Computed values

Q: What does r²SCAN give for Ba2BiSbO6 [R-3] (+2% biaxial strain in the (0001) plane, other dimensions held)?
A: The ε(0) is 41.2.

Task: estimate the PET-OMAD-S (machine-learned potential) result for cubic AlCuPdRh [No. 216] (biaxially strained by +2% in the (111) plane).
Answer: lowest zone-centre optic mode frequency (negative when imaginary) 155.4 cm⁻¹

Q: What does HSEsol+SOC give for tetragonal ZnNiLa2B [No. 123]?
A: The N(E) within ~0.4 eV of E_F is 0.618 states/eV per atom.

Q: What does GGA-PBEsol give for hexagonal Sr3Na3AsSb2 [No. 189]?
A: The electron effective mass m* is 0.12 m0.

Task: estimate the GGA-PBEsol result for orthorhombic ordered Mg0.25Cd0.75Te [No. 38] (remark: doubtful).
Answer: one-third of the trace of the high-frequency dielectric tensor 7.897 and isotropically averaged refractive index n(λ → ∞) 2.810

Task: estimate the r²SCAN result for Ta2WAl9 [Fmmm].
Answer: N(E) within ~0.4 eV of E_F 0.293 states/eV per atom

Q: What does r²SCAN give for trigonal BiPbPtO6 [No. 149]?
A: The volume is 14.0 Å3/atom.

Task: estimate the r²SCAN result for GeSi11C2 [R3m] (-0.8% uniaxial strain along [0001]).
Answer: N(E) within ~0.4 eV of E_F 0.072 states/eV per atom, energy difference ΔE with respect to the unstrained lattice 0.837 meV/atom and longitudinal stress in uniaxial tension (+) or compression (−) -1.954 GPa

Q: What does r2SCAN+rVV10 give for Ca4BaTe5 [I4/mmm]?
A: The volume is 34.5 Å3/atom.

Q: What does HSE give for monoclinic AlCsS2 [No. 15]?
A: The calculated bandgap energy is 4.53 eV.

Q: What does HSE give for luzonite Cu3AsS4 (remark: doubtful)?
A: The calculated bandgap energy is 1.19 eV.
Experimentally, it has a band gap of 1.2 eV.

Q: What does DD-r2SCANH give for tetragonal ordered Si0.5Ge0.5O2 [No. 119]?
A: The calculated min. direct gap is 8.119 eV.

Task: estimate the LDA result for hexagonal PtBaS [No. 194] (remark: doubtful: it includes the strain energy of another functional's geometry).
Answer: E_f -1.23 eV/atom

Q: What does LDA give for monoclinic BiSb3Te6 [No. 6]?
A: The E_f is -0.14 eV/atom.

Q: What does GGA-PBEsol give for rhombohedral AlIn2ScN4 [No. 160] (biaxially strained by -1% in the (0001) plane)?
A: The a-axis length is 3.128 angstrom, the cell parameter along the c axis is 31.02 angstrom, the theoretical density is 6.778 g/cc, the nearest-neighbor distance averaged over all atoms is 2.196 angstrom, the distance from scandium to the closest atom in its first coordination shell is 2.203 angstrom and the largest Sc–ligand distance in the first coordination shell is 2.218 angstrom.

Q: What does vdW-DF give for rhombohedral ZnCd4Se2Te3 [No. 160]?
A: The volume is 33.5 Å3/atom.

Task: estimate the GGA-PBEsol result for tetragonal CdS [No. 136] (-3.6% strain applied along the [110] axis).
Answer: energy difference ΔE with respect to the unstrained lattice 4.286 meV/atom and longitudinal stress in uniaxial tension (+) or compression (−) -1.407 GPa

Task: estimate the PBEsol+DMFT result for TiAs [P-6m2].
Answer: largest paramagnetic-state d-shell local moment at long times 0.346 μ_B, max. instantaneous d moment 1.623 μ_B and effective mass enhancement 1.340

Task: estimate the GGA-PBEsol result for hexagonal HfSe [No. 187] (lattice parameters set to TiSe values).
Answer: N(E) within ~0.2 eV of E_F 0.083 states/eV per atom

Task: estimate the TASK result for trigonal SnAgRbCl6 [No. 149] (remark: doubtful).
Answer: hole conductivity effective mass (directional harmonic mean) 6.093 m0

Task: estimate the SevenNet-l3i5 (machine-learned potential) result for orthorhombic IrTiGeSi [No. 65].
Answer: volume 14.6 Å3/atom

Task: estimate the vdW-DF-cx result for NbNiGe [I4/mmm].
Answer: E_f -0.51 eV/atom

Task: estimate the GGA-PBEsol result for orthorhombic PbZnCu2S2Se2 [No. 42] (lattice parameters set to Cu2ZnGeS2Se2 values).
Answer: lowest zone-centre optic mode frequency (negative when imaginary) 39.71 cm⁻¹

Task: estimate the vdW-DF3-opt1 result for tetragonal AgLiB2S4 [No. 82].
Answer: volume 15.3 Å3/atom